Task: estimate the r2SCAN meta-GGA result for trigonal PbVTeO6 (No. 163).
Answer: volume 13.8 A^3/atom

Task: estimate the r2SCAN meta-GGA result for tetragonal zinc indium tin arsenide (ZnIn2SnAs4) (No. 121).
Answer: volume 26.9 A^3/atom

Task: estimate the HSE06 hybrid DFT result for Zn2TeS (Pna21).
Answer: calculated band gap E_g 2.79 eV
Experimentally, ZnS0.5Te0.5 (alloy) has a band gap of 2.36 eV.

Q: What does r2SCAN meta-GGA give for trigonal intermetallic PdAuSn2 (No. 164)?
A: The heat of formation is -0.33 eV atom⁻¹.

Task: estimate the r²SCAN, against HSE06's band edges result for interstitial P in orthorhombic aluminum hafnium oxide (Al2HfO5) (No. 63).
Answer: position of the defect's donor level below E_CBM 2.51 eV, acceptor level position above E_v 4.30 eV and energy separation between the deepest defect level and the nearest band edge 3.22 eV

Q: What does r2SCAN meta-GGA give for TiP-type zirconium monoarsenide?
A: The Wulff shape elongation is 1.22, the Wulff shape flatness is 1, the largest {hkl} Wulff area fraction is 50 %, the ⟨γ⟩_Wulff is 1.28 J/m^2, the formation energy E_f of 5 nm NPs is -1.121 eV atom⁻¹ and the sphericity Ψ of the equilibrium particle shape is 0.93.

Q: What does PBEsol+U+V (U and V by linear response) give for trigonal aluminum vanadium oxide (Al4V2O9) (No. 165) (element: V)?
A: The highest PBEsol+U+V on-site magnetic moment is 1.54 Bohr magnetons.

Task: estimate the r2SCAN meta-GGA result for a (100)-oriented tetragonal Co6Zn2CN surface (No. 123).
Answer: surface formation energy 1.89 J/m^2

Task: estimate the r²SCAN+U result for rhombohedral yttrium vanadium oxide (Y3VO6) (No. 148).
Answer: shear modulus μ 26 GPa and modulus of elasticity in tension 73 GPa

Task: estimate the HSE06 hybrid DFT result for rhombohedral Cr15Ta16O84(SeO4) (No. 160).
Answer: calculated E_g (with SOC) 3.11 eV

Q: What does r2SCAN meta-GGA give for a (112)-oriented orthorhombic ordered TiGe1.5Si0.5 surface (No. 51)?
A: The surface formation energy is 1.34 J/m^2.

Task: estimate the r²SCAN+rVV10 result for the (110) surface of La3AlO6 (Cmc21).
Answer: electron affinity χ from a semilocal functional 0.34 eV and semilocal IP 5.02 eV

Task: estimate the r2SCAN meta-GGA result for orthorhombic intermetallic La2Zn5Al (No. 63).
Answer: density 6.25 g/cm3, energy relative to competing phases 23 meV/atom, E_coh per atom 2.75 eV atom⁻¹ and total density of states (TDOS) at E_F 0.54 per eV per atom

Q: What does a learned potential, harmonic, on a structure that the potential relaxed and DFT didn't give for hexagonal scandium vanadium germanide (ScV6Ge6) (No. 191)?
A: The lowest zone-center optical phonon frequency (MLIP, imaginary shown as negative) is 118 cm⁻¹, the ML-potential frequency of the top Gamma-point phonon excluding the LO shift is 340 cm⁻¹, the MLIP-predicted frequency of the softest cell-doubling mode (negative for an unstable mode) is 62 cm⁻¹, the wavenumber of the largest imaginary mode from a machine-learned force field (written as negative, 0 if absent) is 0 cm⁻¹, the phonon ω_max (MLIP) is 341 cm⁻¹ and the MLIP-predicted mean phonon wavenumber is 216 cm⁻¹.

Task: estimate the PET-MAD, on structures that it relaxed and DFT didn't result for a (001)-oriented orthorhombic intermetallic ZrPt2Cu surface (No. 59) (remark: on (001), next to Pt and Zr).
Answer: dissociative adsorption energy of H2 with fragments on neighboring sites, relaxed and evaluated with a machine-learned potential -0.74 eV

Task: estimate the r2SCAN meta-GGA result for AuTl2Sn3 (P-3m1).
Answer: density 9.44 g/cm3, energy relative to competing phases 111 meV/atom, E_coh per atom 2.83 eV atom⁻¹ and total density of states (TDOS) at E_F 0.42 per eV per atom

Task: estimate the r²SCAN+rVV10 result for trigonal SrInGeH (No. 156).
Answer: density 5.32 g/cm3, energy relative to competing phases 2 meV/atom and E_coh per atom 3.26 eV atom⁻¹

Task: estimate the r2SCAN meta-GGA result for orthorhombic erbium nickelate (ErNiO3) (No. 62).
Answer: density 8.84 g/cm3 and energy relative to competing phases -50 meV/atom

Q: What does HSE06 hybrid DFT give for orthorhombic ordered Ba0.5Sr0.5ZrO3 (No. 65)?
A: The calculated smallest direct band-gap energy E_g,dir is 4.97 eV and the calculated E_g (with SOC) is 4.69 eV.

Task: estimate the r2SCAN meta-GGA result for RbZn4As3 (P4/mmm).
Answer: shear modulus μ 22 GPa and modulus of elasticity in tension 54 GPa

Q: What does r²SCAN+rVV10 give for a neutral Cd vacancy in monoclinic magnesium cadmium sulfide (Mg2CdS3) (No. 9) (Cd-rich chemical potentials)?
A: The E_form is 4.88 eV.

Task: estimate the r²SCAN+rVV10 result for trigonal titanium niobium thallium carbide (Ti3NbTl2C2) (No. 156).
Answer: shear modulus μ 95 GPa and modulus of elasticity in tension 233 GPa

Task: estimate the r2SCAN meta-GGA result for a (10-14)-oriented rhombohedral intermetallic ThSc2Fe9 surface (No. 166).
Answer: workfunction 3.47 eV

Task: estimate the RPBE result for the (131) surface of YGe3 (Cmcm).
Answer: RPBE molecular adsorption energy of H2 -0.08 eV

Q: What does DD-r²SCANH give for orthorhombic lithium magnesium vanadium oxide (LiMgVO4) (No. 63)?
A: The DD-r²SCANH direct–fundamental gap difference E_g,dir − E_g is 0.15 eV.

Task: estimate the the study of adsorption in HSE06 (starting from r²SCAN+rVV10's structures) result for a (011)-oriented orthorhombic BaAl2Te2Se2 surface (No. 66).
Answer: O adsorption energy (HSE06) 0.75 eV, S adsorption energy (HSE06) -0.08 eV and HSE06 adsorption energy difference ΔE_O* − ΔE_S* 0.83 eV

Q: What does MS2 give for PtZnGa (Pnma)?
A: The magnetic moment is 0.00 μB/atom.

Q: What does HSE06 hybrid DFT give for orthorhombic lithium thiogallate?
A: The calculated band gap E_g is 4.25 eV.
When it is measured, the optical gap is 4.02 eV (at 80 K, from a Tauc plot of absorption, on a single crystal).

Q: What does r2SCAN meta-GGA give for monoclinic strontium gold oxide (SrAuO2) (No. 12)?
A: The density is 8.31 g/cm3, the energy relative to competing phases is 49 meV/atom and the E_coh per atom is 4.41 eV atom⁻¹.

Task: estimate the r2SCAN meta-GGA result for the (100) surface of Hf4Cd2O (C2/m).
Answer: surface formation energy 1.30 J/m^2

Task: estimate the r2SCAN meta-GGA result for tetragonal intermetallic HfPt4 (No. 123).
Answer: magnetic moment 0.00 μB/atom

Q: What does r²SCAN+rVV10 give for monoclinic thallium thorium selenide (Tl2ThSe3) (No. 11)?
A: The shear modulus μ is 16 GPa and the modulus of elasticity in tension is 41 GPa.